compound, symmetry, system, theory, remark, result, lab value
ordered Hf0.75Ti0.25N, "R-3m, rhombohedral", +3% biaxial strain in the (0001) plane, GGA-PBEsol, -, a-axis lattice constant 3.230 Å; unit-cell edge length c 29.85 Å; crystal density 11.81 g/cm^3; mean NN distance 2.233 Å; shortest bond length from Ti to its first coordination sphere 2.207 Å; longest Ti–neighbour distance in the first coordination sphere 2.207 Å, -
MgCdSn2O6, R3, -, GGA-PBEsol, -, volume per atom 12 A^3/atom, -
copper aluminum selenide (CuAl2Se4), "Fd-3m, cubic", -, WC, doubtful: it includes the strain energy of another functional's geometry, formation enthalpy -0.6 eV per atom, -
NaBaV2F11, I4/m, -, PBE+U, -, a-axis lattice constant 8.099 Å; unit-cell edge length c 11.32 Å, -
tantalum niobium nitride (TaNb5N6), "P-62m, hexagonal", +0.8% biaxial strain in the (0001) plane, GGA-PBEsol, -, lattice strain perpendicular to the (0001) planes -0.452 %, -
ordered NiGe0.25Si0.75, "Pm, monoclinic", -, PET-OMat-S (machine-learned potential), -, formation enthalpy -0.4 eV per atom, -
ordered Mg0.5Zn0.5O, "Pmn2_1, orthorhombic", -0.8% biaxial strain in the (001) plane, PET-MAD-S 1.6 (machine-learned potential), -, ΔE vs. the undeformed cell 0.994 meV/atom; mean biaxial stress (tension positive) -1.707 GPa, -
Al2Ga2NP3, "Cm, monoclinic", -, GGA-PBE, -, crystal density 3.478 g/cm^3; mean NN distance 2.128 Å; a-axis lattice constant 10.38 Å; cell length b 7.433 Å; unit-cell edge length c 7.435 Å; interaxial angle β in the conventional cell 90.13 deg, -
indium gallium aluminum oxide (In2GaAlO6), "R3, rhombohedral", at 8 GPa, GGA-PBEsol, -, harmonic mean of the directional hole effective masses 1.937 m_0, -
Co-Ir compound CoIr2, "P-3m1, trigonal", -, SevenNet-0 (machine-learned potential), -, formation enthalpy 0.0 eV per atom, -
tungsten aluminum carbide (W3AlC2), "P6_3/mmc, hexagonal", -, DFT-LDA, doubtful: it includes the strain energy of another functional's geometry, formation enthalpy 0.1 eV per atom, -
CaCu5-type Ni5Y, -, -, GGA-PBE, -, formation enthalpy -0.3 eV per atom, "formation enthalpy -204.6 kJ/mol (298 K, experimental value quoted from Pasturel et al.)"
C3Hf2Mo2N, "R3m, rhombohedral", -, LAK, -, theoretical band gap E_g 0.0 eV, -
body-centered cubic Au, -, -, vdW-DF-cx, -, bulk modulus K 162 GPa, "Au (fcc, Fm-3m): bulk modulus 171 GPa (298 K, from elastic constants)"
copper gallium sulfide (CuGaS2), "P4/mmm, tetragonal", -0.8% uniaxial strain along [001], LDA (VWN), -, mean density of states in a window of roughly ±0.2 eV centred on E_F 0.370 states/eV per atom; mean Fermi velocity ⟨v_F⟩ 7.168 10⁵ m/s, -
MnSn, P213, -, GGA-PBEsol, -, magnetic moment per atom 1.1 μB per atom, -
MoSeO4, P2/m, at 2.5 GPa, GGA-PBEsol, -, a-axis lattice constant 4.587 Å; cell length b 3.228 Å; unit-cell edge length c 4.590 Å; crystal density 5.838 g/cm^3; mean NN distance 1.973 Å; shortest bond length from Se to its first coordination sphere 2.023 Å, -
cubic perovskite CdF3Rb, -, +1.5% shear strain between [001] and [110], GW (G0W0 from PBE), -, theoretical minimum direct band gap 7.753 eV, -
niobium carbide (NbC), "F-43m, cubic", -, SCAN, doubtful: it includes the strain energy of another functional's geometry, formation enthalpy -0.1 eV per atom, "NbC (cubic, Fm-3m): formation enthalpy -33.6 kcal/mol"
WAg, Cmme, -, PET-OMat-S (machine-learned potential), -, volume per atom 17 A^3/atom, -
ordered Ta0.5Nb0.5N, "P3m1, trigonal", -, TPSS, -, theoretical band gap E_g 0.0 eV, -
ordered Ga0.75In0.25N, "C2/m, monoclinic", -, GGA-PBE, without LO-TO splitting, highest-frequency Γ mode without LO–TO splitting 601 1/cm, -
CGeSi2, "P3m1, trigonal", -, rev-vdW-DF2, -, volume per atom 16 A^3/atom, -
scandium indium oxide (ScInO3), "Cm, monoclinic", -, GGA-PBEsol, -, theoretical minimum direct band gap 2.832 eV, -